Simulation summary

## Be3Na2S4 [P-6m2], +2.4% equibiaxial strain in (0001), other strain components zero
DFT (PBE) results
remark: doubtful
hole conductivity effective mass (directional harmonic mean): 0.801 m_e

## SnIn4Ag5 [Cm], (010) in-plane biaxial strain of +2%
r2SCAN+D3(BJ) results
density of electronic states g(E) within roughly 0.2 eV on either side of the Fermi level: 0.316 states/eV per atom

## ordered Ta0.5Nb0.5P [Imm2], [100] axis strained uniaxially by +0.5%
DFT (PBE) results
remark: doubtful: the k-mesh, or the interpolation on it, may be too coarse
wavenumber of the lowest-lying optical phonon at the Brillouin zone centre (negative if imaginary): 156.5 1/cm

## Cu5Co3 [P-6m2]
SevenNet-l3i5 (machine-learned potential) results
elastic stiffness c44: 22.68 GPa
ν (Hill average): 0.394
isotropic aggregate VP: 5.084 km/s
transverse sound velocity vt of the polycrystalline aggregate: 2.124 km/s
θD from elastic constants: 309.1 K

## BiGaO4 [P3121]
DFT (PBEsol) results
calculated direct gap Eg,dir: 1.044 eV

## ordered Ge0.875Si0.125 [P3m1], (0001) in-plane biaxial strain of -1%
GFN1-xTB (tight binding) results
remark: doubtful: the gap is so narrow that the bands may be crossed or inverted
calculated Eg: 0.1 eV

## ordered SrHf0.5Zr0.5O3 [P4/mmm]
DFT-LDA results
calculated direct gap Eg,dir: 3.685 eV

## altaite (PbTe), (001) in-plane biaxial strain of -0.5%
DFT (PBEsol) results
density ρ: 8.393 g/cc
average nearest-neighbor distance: 3.206 Å
shortest Te–X distance (X in the first shell): 3.206 Å
largest Te–ligand distance in the first coordination shell: 3.223 Å
strain along the (001) plane normal: 0.038 %
measured: unstrained PbTe (Fm-3m): density 8.16 g/cm³ (300 K)

## MnP-type PtSi
LDA (VWN) results
density of electronic states g(E) within roughly 0.2 eV on either side of the Fermi level: 0.224 states/eV per atom

## Nb2WMo2 [R-3m], -3% biaxial strain in the (0001) plane, other dimensions held
r2SCAN meta-GGA results
remark: doubtful
strain energy Es: 54.91 meV/atom

## Cu2Br3 [R-3c]
DFT (PBE) results
remark: doubtful
V/N: 23 A^3/atom

## ordered Hf0.25Ti0.75Si [Pm]
optB86b-vdW results
calculated Eg: 0.0 eV

## ordered Sn0.25Si0.75 [R3m], [0001] axis strained uniaxially by +3%
DFT (PBEsol) results
a-axis length: 4.009 Å
c: 20.45 Å
density ρ: 3.552 g/cc
average nearest-neighbor distance: 2.431 Å
shortest Si–X distance (X in the first shell): 2.377 Å
largest Si–ligand distance in the first coordination shell: 2.644 Å

## ordered CdSnS1.5Te0.5 [Pmmm], using the Pb2Sn2S3Te cell parameters
BLYP results
density of electronic states g(E) within roughly 0.2 eV on either side of the Fermi level: 0.195 states/eV per atom

## 2H-WSe2, [11-20] axis strained uniaxially by +1%
CHGNet 0.3.0+D3(BJ) (machine-learned potential) results
remark: without LO-TO splitting
highest-frequency Γ mode without LO–TO splitting: 289 1/cm
measured: unstrained WSe2 (P63/mmc): highest zone-centre phonon 310 cm⁻¹ (resonant Raman scattering)

## SnHfSe4 [P-3m1], (0001) in-plane biaxial strain of +0.8%
optB88-vdW results
remark: doubtful: the gap is so narrow that the bands may be inverted
hole conductivity effective mass (directional harmonic mean): 0.460 m_e

## TaLi8O6 [R-3]
PET-OMat-S (machine-learned potential) results
K0: 101 GPa

## WReS2Te2 [P3m1]
rev-vdW-DF2 results
density of electronic states g(E) within roughly 0.2 eV on either side of the Fermi level: 0.490 states/eV per atom

## Ba2ZrTiO6 [P4mm]
DFT (PBE) results
V/N: 14 A^3/atom

## In4Cu7Ni [P-3m1], at p = 12 GPa
r2SCAN meta-GGA results
volumetric strain: -7.725 %

## AlBN2 [C2/m], at p = 1.5 GPa
rev-vdW-DF2 results
largest N–ligand distance in the first coordination shell: 1.549 Å
volumetric strain: -4.718 %

## VNbMnO6 [R3]
r2SCAN meta-GGA results
maximum atom-resolved spin moment: 4.580 μB

## cubic TiSnO3 [Pm-3m]
MACE-MPA-0 (machine-learned potential) results
V/N: 12 A^3/atom

## NiCoF4 [Cmmm], +2.4% [001]/[010] shear strain
DFT (PBE) results
total magnetic moment per atom: 0.2 μB/atom

## ordered AlP0.5As0.25Sb0.25 [Pmm2]
GFN1-xTB (tight binding) results
remark: without LO-TO splitting
highest-frequency Γ mode without LO–TO splitting: 409 1/cm

## ordered InTe0.25Se0.5S0.25 [P3m1]
PET-MAD-S 1.6+D3(BJ) (machine-learned potential) results
V/N: 30 A^3/atom

## klockmannite CuSe [P63/mmc], +0.8% uniaxial strain along [0001]
optB88-vdW results
density of electronic states g(E) within roughly 0.4 eV on either side of the Fermi level: 0.329 states/eV per atom

## SmSI-type HfNCl
r2SCAN+rVV10 results
remark: without LO-TO splitting
highest-frequency Γ mode without LO–TO splitting: 643 1/cm
measured: highest zone-centre phonon 633 cm⁻¹ (Raman spectroscopy)

## Fe2Co5Pt3 [P3m1]
EAM (force field) results
elastic stiffness c44: 59.76 GPa
ν (Hill average): 0.367
isotropic aggregate VP: 4.482 km/s
transverse sound velocity vt of the polycrystalline aggregate: 2.051 km/s
θD from elastic constants: 296.2 K

## Mg2SeTe [R3m]
DFT (PBEsol) results
K0: 41 GPa

## ordered InSb0.5As0.5 [P-4m2], P-4m2 configuration, 22% heteroatomic pairs
DFT (PBEsol) results
remark: doubtful: it includes the strain energy of another functional's geometry
relative energy E_rel (reference: Pmm2 ordering): -2.339 meV/atom

## NiFe4 [C2/m], (100) in-plane biaxial strain of +3%
DFT (PBE) results
a-axis length: 8.679 Å
cell length b: 2.546 Å
c: 6.457 Å
density ρ: 7.908 g/cc
average nearest-neighbor distance: 2.500 Å
shortest Fe–X distance (X in the first shell): 2.488 Å